orthorhombic Ba2In2O5: theory against experiment

### Band gap
| source | value | notes |
|---|---|---|
| DD-RSH-CAM with spin-orbit coupling | 3.26 eV | calculated |
| r²SCAN | 1.40 eV | calculated |
| PBEsol+D3(BJ) | 0.98 eV | calculated |
| B3LYP | 2.54 eV | calculated |
| DD-r²SCANH with spin-orbit coupling | 3.09 eV | calculated |
| HSE06 | 2.19 eV | calculated |
| evGW0 | 2.74 eV | calculated |
| PBEsol | 0.98 eV | calculated |
| LDA | 0.84 eV | calculated |
| r²SCAN+U | 1.40 eV | calculated |
| GW (G0W0 from r²SCAN) | 2.57 eV | calculated |
| HSE06@PBE | 2.25 eV | calculated |
| HSEsol+SOC | 2.17 eV | calculated |
| TASK | 2.26 eV | calculated |
| lab | 2.94 eV | optical gap, at an unstated temperature, by diffuse reflectance spectroscopy, on a polycrystal |

### Volume
| source | value | notes |
|---|---|---|
| PBE | 17.74 Å³/atom | calculated |
| MACE-MPA-0 (machine-learned potential) | 17.79 Å³/atom | calculated |
| SevenNet-0 (machine-learned potential) | 17.74 Å³/atom | calculated |
| SevenNet-0+D3(BJ) (machine-learned potential) | 17.38 Å³/atom | calculated |
| PBEsol+D3(BJ) | 16.73 Å³/atom | calculated |
| r²SCANh | 16.9 Å³/atom | calculated |
| PBE+D3 | 17.75 Å³/atom | calculated |
| r²SCAN+rVV10 | 16.83 Å³/atom | calculated |
| PBEsol | 16.8 Å³/atom | calculated |
| r²SCAN | 17.04 Å³/atom | calculated |
| PET-MAD-S 1.6 (machine-learned potential) | 17.04 Å³/atom | calculated |
| HSE06 | 16.96 Å³/atom | calculated |
| r²SCAN+U | 17.04 Å³/atom | calculated |
| SevenNet-l3i5 (machine-learned potential) | 17.74 Å³/atom | calculated |
| lab | 16.97 Å³/atom | diffraction |